Computed values

We ran optB88-vdW on romarchite (stannous oxide) and found that its lowest zone-centre optic mode frequency (negative when imaginary) is 109.7 cm⁻¹.

When dhcp aluminum is calculated with DFT (PBEsol), the lowest zone-centre optic mode frequency (negative when imaginary) is 82.38 cm⁻¹.

We ran DFT-LDA on tetragonal yttrium oxychloride and found that its lowest zone-centre optic mode frequency (negative when imaginary) is 108.9 cm⁻¹, its mean clamped-ion dielectric constant is 4.504, its directionally averaged long-wavelength refractive index is 2.122 and its birefringence (ne − no) is -0.057.

When stannic oxide (SnO₂) (space group I-42d, no. 122) is calculated with DFT (PBEsol), the lowest zone-centre optic mode frequency (negative when imaginary) is 109.7 cm⁻¹, the mean clamped-ion dielectric constant is 3.028, the directionally averaged long-wavelength refractive index is 1.740 and the birefringence (ne − no) is 0.001. In the lab, SnO2 (P42/mnm) shows an electronic permittivity of 4.1 (approximate value) and a refractive index of 2 (mean index). In the lab, SnO2 (cassiterite, P42/mnm) shows a size of the birefringence of 0.1 (single crystal, at 589 nm, natural mineral).

We ran DFT (PBE) on MgAg2In (space group Fm-3m) and found that its lowest zone-centre optic mode frequency (negative when imaginary) is 79.93 cm⁻¹.

When In₂GaPAs₂ (space group I-4m2, no. 119) is calculated with PET-MAD-S 1.6 (machine-learned potential), the lowest zone-centre optic mode frequency (negative when imaginary) is 62.58 cm⁻¹.

When Nb₃Zr₂N₅ (space group P-6m2, no. 187) is calculated with PET-OMat-S (machine-learned potential), the lowest zone-centre optic mode frequency (negative when imaginary) is 94.40 cm⁻¹.

When NaHS (space group P21/m) is calculated with DFT (PBEsol), the lowest zone-centre optic mode frequency (negative when imaginary) is 75.21 cm⁻¹.

We ran DFT (PBE) on SrNaIn2 (space group Fm-3m) (-0.8% uniaxial strain along [110]) and found that its lowest zone-centre optic mode frequency (negative when imaginary) is 54.61 cm⁻¹.

When RhCoAs (space group P-62m, no. 189) is calculated with PET-OMat-S (machine-learned potential), the lowest zone-centre optic mode frequency (negative when imaginary) is 34.84 cm⁻¹.

When NbP (space group I41md) (+1% biaxial strain in the (001) plane, other dimensions held) is calculated with r2SCAN meta-GGA, the lowest zone-centre optic mode frequency (negative when imaginary) is 178.1 cm⁻¹.

We ran DFT (PBEsol) on bismuthyl bromide (BiOBr) (space group Pnma, no. 62) and found that its lowest zone-centre optic mode frequency (negative when imaginary) is 37.86 cm⁻¹, its mean clamped-ion dielectric constant is 6.742 and its directionally averaged long-wavelength refractive index is 2.596. Measurements on BiOBr (layered BiOBr, P4/nmm) find a refractive index of 2.2 (nanostructure, at 1550 nm, in the basal plane, spectral ellipsometry).

We ran r2SCAN meta-GGA on marcasite-type osmium diphosphide (+1% uniaxial strain along [100]) and found that its lowest zone-centre optic mode frequency (negative when imaginary) is 155.4 cm⁻¹.

We ran MACE-MPA-0 (machine-learned potential) on AuNiBi2 (space group P-3m1) and found that its lowest zone-centre optic mode frequency (negative when imaginary) is 71.28 cm⁻¹.

We ran DFT (PBEsol) on ordered Mg₀.₇₅Cd₀.₂₅O (space group Pm-3m, no. 221) (-1% biaxial strain in the (001) plane) and found that its lowest zone-centre optic mode frequency (negative when imaginary) is 128.3 cm⁻¹, its mean clamped-ion dielectric constant is 3.926, its directionally averaged long-wavelength refractive index is 1.982 and its birefringence (ne − no) is 0.008.

We ran DFT (PBE) on beta-sodium disulfide (-1% uniaxial strain along [0001]) and found that its lowest zone-centre optic mode frequency (negative when imaginary) is 68.12 cm⁻¹.